Simulation summary

ordered CsCl0.5Br0.5 (space group R-3m, #166) / GGA-PBEsol (remark: doubtful) / direction-averaged hole mass m_h (harmonic mean): 2.250 m0
(010)-oriented ordered Sc0.5Al0.5N surface (space group Pna2_1, #33), 6.8 Å slab / r2SCAN+rVV10 / conduction band minimum below the vacuum level: 1.9 eV
Na8Ti3SnO12 (space group C2) / GGA-PBEsol / formation energy from the elements: -2.3 eV per atom
Zr3WTiC5 (space group R3m, #160) / r²SCAN / formation energy from the elements: -0.8 eV per atom
ZrPt (space group Cmcm, #63) / GGA-PBEsol / average volume per atom: 19 Å3/atom; vs observed: ZrPt (Pm-3m): volume = 18.13 Å³/atom (diffraction)
(100)-oriented ordered Sc0.5Ga0.5N surface (space group Pmn2_1, #31), 8.3 Å slab / GGA-PBEsol / calculated band gap: 2.3 eV
SnCdSSe (space group R3m, #160) / HSE06@PBE (remark: doubtful: the step to a band edge, which was taken from another method's bands, may not hold here) / calculated E_g (direct): 0.716 eV
diamond-cubic Ge (space group Fd-3m), (001) surface, 5.8 Å film, hydrogen-capped / GGA-PBE / slab thickness between the outermost non-H nuclei: 4.204 angstrom / minimum pair distance r_min (H atoms omitted): 2.466 angstrom
WMoSe3Te (space group C2/m, #12), freestanding sheet, thickness 1 layer / MACE-MPA-0+D3(BJ) (machine-learned potential) / formation energy from the elements: -0.4 eV per atom
RuCoNiGe6 (space group Imm2, #44) / SevenNet-l3i5 (machine-learned potential) / average volume per atom: 16 Å3/atom
TlGa3Ge4Te4 (space group Cm, #8) / PET-OMat-S+D3(BJ) (machine-learned potential) (remark: without LO-TO splitting) / highest-frequency Γ mode without LO–TO splitting: 276 1/cm
boron nitride (BN) (space group Fmm2, #42), freestanding sheet, thickness of 4 layers / HSE03 / conduction band minimum below the vacuum level: 1.6 eV; vs observed: BN (cubic, F-43m): electron affinity = -0.3 eV